- murdochite-type Mg6MnO8: DFT-LDA largest on-site spin moment 2.700 μB
- manganese silicon telluride [No. 163], under an applied pressure of 3 GPa: hybrid DFT (HSE06) (remark: not the ground state) largest on-site spin moment 4.319 μB [experiment: Mn3Si2Te6 (P-31c) at ambient pressure: ordered moment = 4.2 μB (single crystal, for Mn, 4 K, single-crystal neutron diffraction)]
- C4H8CuN2O4 [P21/c], at 2 GPa: HSE06+D3 largest on-site spin moment 0.709 μB
- MnPdSeS3 [Cm], +1.6% uniaxial strain along [010]: rev-vdW-DF2 largest on-site spin moment 2.670 μB, strain energy 1.533 meV atom⁻¹, longitudinal stress in uniaxial tension (+) or compression (−) 1.782 GPa
- Co1 H1 O3 Sr2 [No. 71]: hybrid DFT (HSE06) largest on-site spin moment 0.473 μB
- Mg2VO3 [Immm]: PBEsol+SOC largest on-site spin moment 2.331 μB, maximum magnitude of the site-projected orbital moment 0.031 μB
- Cu1 Te2 V1 [No. 11], moments aligned ↑↑↓↓: DFT-LDA largest on-site spin moment 1.404 μB, energy relative to the ferromagnetically initialized solution -8.332 meV per V atom
- CoIn2GeO6 [R3]: DFT (r2SCAN) largest on-site spin moment 2.681 μB
- F6 Mn1 Tc1 [No. 225], ferromagnetic: DFT (r2SCAN) largest on-site spin moment 4.585 μB
- gallium ferrite [No. 194]: WC largest on-site spin moment 3.961 μB [experiment: FeGaO3 (Pc2_1n, Pna21): ordered moment = 3.9 μB (for Fe, Fe1 site)]
- Mo2 O6 Ti1 V1 [No. 146], uniaxially strained by +1% along [0001]: hybrid DFT (HSE06) (remark: doubtful) largest on-site spin moment 2.033 μB
- Al10 Ti1 W1 [No. 149], (0001)-plane biaxial strain: +1%: hybrid DFT (HSE06) (remark: doubtful) largest on-site spin moment 0.868 μB
- Ag3 F7 Mn1 [No. 8]: hybrid DFT (HSE06) largest on-site spin moment 2.917 μB
- Mn1 O6 W1 Zn2 [No. 14]: PBEsol+U largest on-site spin moment 4.504 μB
- KGdTe2 [R-3m], +1.5% uniaxial strain along [1-100]: hybrid DFT (HSE06) largest on-site spin moment 6.884 μB
- Al2 Fe1 La3 O9 [No. 65], uniaxially strained by -1.6% along [010]: DFT (r2SCAN) largest on-site spin moment 4.123 μB, strain energy 3.139 meV atom⁻¹, longitudinal stress in uniaxial tension (+) or compression (−) -5.411 GPa